Simulation summary

Formula, Symmetry, Case, experiment, Method, Remark, Result
In2PAs, P-4m2, -, -, r²SCAN, without LO-TO splitting, highest zone-center phonon 297 cm⁻¹
TaW3Mo2, Cm, -2% uniaxial strain along [010], -, DFT-LDA, -, volume 15 Å³ per atom
Sc3Nb3Bi2, No. 38, at p = 2 GPa, -, GGA-PBE, -, lattice constant a 5.009 Å; lattice constant b 6.123 Å; lattice constant c 10.86 Å; density 8.291 g/cm³; mean distance to the nearest neighbour 2.931 Å; mean distance from the Nb site to its first shell of neighbours 3.015 Å
ZrMo2O8, No. 164, (0001) plane strained biaxially by +0.75%, -, HSE06@PBE, -, computed band gap 4.9 eV
ZrTiS2Se2, No. 164, -, -, r²SCAN, doubtful, density of states within about 0.2 eV of the Fermi level 0.165 states/eV per atom
Pb2SnTiO6, No. 123, at p = 3 GPa, -, GGA-PBEsol, -, computed band gap 2.3 eV
CdSb, Fm-3m, -, CdSb (Pbca): volume 28.46 Å³/atom (diffraction), GGA-PBEsol, -, volume 26 Å³ per atom
LiCrAsCl, No. 156, -, -, TPSS, doubtful: it includes the strain energy of another functional's geometry, formation energy -0.7 eV per atom
TiVMnFe, P4mm, -, -, GGA-PBEsol, "doubtful: the average over energy may be far from the value at the Fermi level itself, and can even change the other way", density of states within about 0.2 eV of the Fermi level 0.292 states/eV per atom
InGa2AsSb2, No. 8, -, -, DFT-LDA, -, formation energy -0.2 eV per atom
Pb2TiMnO6, No. 123, -, -, GGA-PBEsol, -, volume 12 Å³ per atom
AgFeBO3, No. 2, -, -, PBE+U, -, largest spin moment on one atom 3.730 μB
Mn3FeSi4, R3, -, -, rSCAN, -, computed band gap 0.0 eV
ZnSiO3, No. 12, (010) plane strained biaxially by -2.4%, -, GGA-PBE, -, computed smallest direct gap 3.030 eV
BiAlO3, No. 160, (0001) plane strained biaxially by -1%, -, GGA-PBE, -, "hole mass (harmonic mean over directions) 1.406 m_e; energy relative to the unstrained cell 2.878 meV/atom; mean in-plane stress, positive in tension -3.676 GPa"
AlB3N4, No. 187, -, -, PBE0, -, computed band gap 5.6 eV
B2 NiAl, -, (111) plane strained biaxially by -1.5%, -, GGA-PBE, -, "density of states within about 0.2 eV of the Fermi level 0.413 states/eV per atom; mean Fermi velocity 7.047 10⁵ m/s; energy relative to the unstrained cell 6.576 meV/atom; mean in-plane stress, positive in tension -5.821 GPa"
SiGeO4, I-4m2, -, -, GGA-PBE, -, volume 10 Å³ per atom
Sr2NbRuO6, No. 127, -, -, RPBE, -, density of states within about 0.4 eV of the Fermi level 0.263 states/eV per atom; spin polarisation near the Fermi level -46.73 %; largest spin moment on one atom 0.686 μB
NbSn2S6, No. 164, -, -, PBE+D3(BJ), -, volume 21 Å³ per atom
CdZnW2O8, No. 3, -, -, GGA-PBEsol, doubtful, hole mass (harmonic mean over directions) 1.058 m_e
TaNbTe8, No. 89, -, -, GGA-PBE, -, lowest optical phonon at the zone centre (negative if imaginary) 52.64 cm⁻¹
AuZnP3, No. 12, "ε_[100] = -3%, uniaxial", -, GGA-PBEsol, -, "density of states within about 0.2 eV of the Fermi level 0.274 states/eV per atom; energy relative to the unstrained cell 5.162 meV/atom; uniaxial stress, positive in tension -3.014 GPa"
Ta3Co3GeSi2, No. 174, -, -, DFT-LDA, -, volume 13 Å³ per atom